Relaxed structures from a DFT study of InGaZnO4 (R3m) with B on 25% of the Zn sites (3.1×10²¹ cm⁻³); crystal with Ga and Zn in separate layers, periodic array of neutral dopants, at the undoped r2SCAN lattice

They can include metastable forms, forms that only their symmetry keeps from distorting, and reference structures, such as a clean host or a free molecule. Many lattices were held, and may come from another functional.

A doped cell (Ga4In4Zn3BO16), relaxed in r2SCAN on the undoped crystal's lattice:
{"group": "R3m", "cell": {"a": 6.621, "c": 25.765}, "sites": [["B", "3a", 0, 0, 0.0025], ["Ga", "3a", 0, 0, 0.5704], ["Ga", "9b", 0.0065, 0.5033, 0.5693], ["In", "3a", 0, 0, 0.7885], ["In", "9b", 0.0013, 0.5007, 0.7807], ["O", "3a", 0, 0, 0.0619], ["O", "3a", 0, 0, 0.4957], ["O", "3a", 0, 0, 0.6463], ["O", "3a", 0, 0, 0.8904], ["O", "9b", 0.0128, 0.5064, 0.9123], ["O", "9b", 0.0783, 0.5391, 0.6492], ["O", "9b", 0.1671, 0.3343, 0.4091], ["O", "9b", 0.1759, 0.3519, 0.8249], ["Zn", "9b", 0.1686, 0.3372, 0.333]]}

A doped cell (1 B, 4 Ga, 4 In, 16 O and 3 Zn atoms), relaxed in r2SCAN on the undoped crystal's lattice:
28
Lattice="-3.3106 5.7342 0 6.6213 0 0 0 -3.8228 -8.5883" pbc="T T T"
O 3.198 -2.341 -8.258
O -1.34 1.268 -8.258
O -0.009 -1.906 -8.069
O 1.832 0.854 -8.016
O 4.839 -0.882 -6.43
Ga -0.02 -1.9 -6.107
O 1.69 -1.033 -6.13
Ga 1.728 0.914 -6.114
O 3.395 1.92 -6.13
Ga 3.308 -1.974 -6.021
Ga -1.603 0.99 -6.021
O 0.06 1.877 -5.918
O 6.522 -1.854 -4.167
O 1.728 0.914 -4.109
O 4.907 0.903 -4.055
O 0.016 3.9 -4.055
In -0.003 1.913 -3.091
In 1.603 -0.955 -3.047
In 3.284 1.956 -3.047
In 4.937 -0.939 -2.898
O -0.007 0.029 -1.98
O -1.699 2.892 -1.974
O 1.626 2.859 -1.98
O 3.172 0.08 -1.657
B 2.847 0.268 -0.287
Zn -0.011 0.02 -0.013
Zn -1.639 2.857 -0.027
Zn 1.633 2.866 -0.013
